DFT results

r2SCAN+rVV10 run on Mg2GeO3(TeO3) in #148 finished: shear modulus = 43 GPa, Young's modulus = 104 GPa
DFT-r2SCAN run on β-TeO3 finished: shear modulus = 116 GPa, Young's modulus = 259 GPa
r2SCAN+rVV10 run on Cs2ReCl6 in Fm-3m finished: shear modulus = 9 GPa, Young's modulus = 22 GPa
DFT-r2SCAN run on chalcopyrite ZnSiAs2 in #122 finished: shear modulus = 48.7 GPa, Young's modulus = 121 GPa
DFT-PBE run on ReCoB in Pnma finished: shear modulus = 129 GPa, Young's modulus = 344 GPa
DFT-r2SCAN run on SnTe in R3m finished: shear modulus = 20.5 GPa, Young's modulus = 50 GPa [experiment: SnTe (Fm-3m): shear modulus = 20.8 GPa (isotropic average of measured elastic constants), Young's modulus = 51.2 GPa (ultrasonic pulse echo)]
DFT-r2SCAN run on half-Heusler TiNiSn in #216 finished: shear modulus = 77 GPa, Young's modulus = 194 GPa [experiment: shear modulus = 67.5 GPa (half-Heusler, isotropic polycrystal, printed as c44, RUS), Young's modulus = 171.6 GPa (half-Heusler, polycrystal, hot-pressed, RUS)]
DFT-PBE run on CeTa2Si2N in P4/mmm finished: shear modulus = 92 GPa, Young's modulus = 233 GPa